Calculated properties

compound  space group  system  theory  remark  calculated smallest direct gap [eV]  lab value
KLaO6Zr2  P4/mmm, tetragonal  cell parameters taken from KLaTi2O6  PBE0  -  5.596  -
Hf2KO6Y  P4/mmm, tetragonal  -  PBE  -  3.395  -
Al4BInN6  P3m1, trigonal  -  PBEsol  -  1.200  -
antifluorite Li2S  Fm-3m  +1.2% biaxial strain in the (110) plane  PBE  -  4.128  -
SSeW  P-6m2, hexagonal  +2.4% (0001) biaxial strain  GFN1-xTB (tight binding)  doubtful: the gap is so narrow that the bands may be crossed or inverted  0.162  SSeW (alloy, P63/mmc): optical gap 1.77 eV (1 layer, micro-photoluminescence peak)
ordered In0.25Ga0.375Al0.375N  Pm, monoclinic  +0.5% (100) biaxial strain  PBE0@PBE  -  3.311  -
KNaNbO6V  Pmmm, orthorhombic  -  WC  -  0.559  -
CdZnTe2  P-4m2  -1% biaxial strain in the (001) plane  HSE06@PBE  -  1.461  -
Br4PbSn  P4/nmm, tetragonal  -  HSE06  -  2.440  -
monoclinic Ba2BiO6Ta  -  -  PW91  -  2.480  Ba2BiO6Ta (R-3): band gap 3.2 eV (film, 40 nm, optical absorption)
beta-trisilicon tetranitride  -  +1.2% (0001) biaxial strain  LDA  -  4.498  unstrained Si3N4 (Fd-3m): band gap 5.05 eV
ordered Na0.6Li0.4F  R-3m, rhombohedral  +4.5% uniaxial deformation along [0001]  PBE  -  6.700  -
wurtzite ZnO  P63mc  at 4 GPa  PBE  -  0.830  ZnO (wurtzite, P63mc) at ambient pressure: band gap 3.37 eV (bulk)
Al4BaPbTe8  P422, tetragonal  -3% (001) biaxial strain  vdW-DF-cx  -  1.675  -
Tl3TaSe4 (thallium tantalum selenide)  I-43m, cubic  -  PBEsol  -  2.008  -
CsPt2Se3  R-3m, rhombohedral  +1% (0001) biaxial strain  HSE06@PBE  -  1.621  -